Calculated properties

Pb2FeH6 (Fm-3m, #225)
functional: r²SCAN
remark: doubtful: it includes the strain energy of another functional's geometry
formation energy: 0.22 eV/atom

CaCH2O3Cl (C2/m, #12), -1% biaxial strain in the (001) plane
functional: GGA-PBEsol
energy relative to the unstrained cell: 1.302 meV/atom
mean in-plane stress, positive in tension: -1.533 GPa

MgZnHfSe4 (C2/m, #12)
functional: SevenNet-0 (machine-learned potential)
volume: 24.2 Å³/atom

PbNi3Ti4O12 (Im-3, #204)
functional: PBE+U
formation energy: -2.55 eV/atom

ordered In0.2Ga0.6Al0.2N (Cm, #8), +3% uniaxial strain along [100]
functional: GFN1-xTB (tight binding)
energy relative to the unstrained cell: 5.280 meV/atom
uniaxial stress, positive in tension: 4.145 GPa

BAl2N3 (P6_3mc, #186)
functional: AM05
hole mass (harmonic mean over directions): 0.795 m_e

Ni3Au2CuSn6 (P-3m1, #164)
functional: GGA-PBE
volume: 19.6 Å³/atom

WSi3C4 (P3m1, #156)
functional: GGA-PBEsol
density of states within about 0.2 eV of the Fermi level: 0.299 states/eV per atom

L12 TaRh3
functional: r²SCAN
volume: 14.4 Å³/atom
experiment: volume = 14.38 Å³/atom (diffraction)

ordered Ga0.5Al0.5N (P3m1, #156)
functional: GGA-PBEsol
lattice constant a: 3.148 Å
lattice constant c: 5.100 Å
density: 4.731 g/cm³
mean distance to the nearest neighbour: 1.910 Å

half-Heusler NiZnSb, +0.5% uniaxial strain along [111]
functional: GGA-PBEsol
volume: 16.7 Å³/atom

GeHf5N8 (Pm)
functional: GGA-PBE
mean distance from the Hf site to its 4 nearest neighbours: 2.066 Å

rock-salt ZrN (Fm-3m), +0.75% uniaxial strain along [001]
functional: GGA-PBEsol
volume: 11.9 Å³/atom
experiment: unstrained ZrN (Fm-3m): volume = 11.99 Å³/atom (diffraction)

SrAlSn (P6_3/mmc, #194)
functional: MACE-MPA-0 (machine-learned potential)
volume: 28.7 Å³/atom

In3GaN4 (Cm)
functional: MACE-MPA-0 (machine-learned potential)
volume: 14.9 Å³/atom

ordered Ga1.5Al0.5O3 (R3, #146), +1.5% biaxial strain in the (0001) plane
functional: GGA-PBE
volume: 10.0 Å³/atom

SrTiNi2P2 (R3m, #160)
functional: vdW-DF-cx
formation energy: -0.79 eV/atom

Y2In2AlN5 (Imm2, #44), at 6 GPa
functional: GGA-PBE
mean electron effective mass: 0.22 m_e

NbSnO4 (Cmmm), at 6 GPa
functional: vdW-DF2
density of states within about 0.2 eV of the Fermi level: 0.291 states/eV per atom

Na5LiS6 (Amm2, #38), -1.5% biaxial strain in the (001) plane
functional: GGA-PBE
longest distance from Li to its first shell of neighbours: 2.810 Å
strain normal to the (001) plane: 0.914 %

SrCo2 (Fd-3m, #227), on the lattice of SrRh2
functional: GGA-PBEsol
remark: without LO-TO splitting
highest zone-center phonon frequency: 176 cm-1

ordered W0.5Mo0.5Se2, two-dimensional (2D) nanosheet, +1.6% uniaxial strain along a shortest lattice vector
functional: GFN1-xTB (tight binding)
lowest optical phonon at the zone centre (negative if imaginary): 86.31 cm⁻¹

CsCl-type PdMg (Pm-3m)
functional: r²SCAN
density: 6.914 g/cm³
mean distance to the nearest neighbour: 2.732 Å
lattice constant a: 3.155 Å
mean distance from the Mg site to its 8 nearest neighbours: 2.732 Å
experiment: a = 3.17 Å (B2)

Al3PAs2 (P3m1, #156)
functional: GGA-PBE
remark: without LO-TO splitting
highest zone-center phonon frequency: 418 cm-1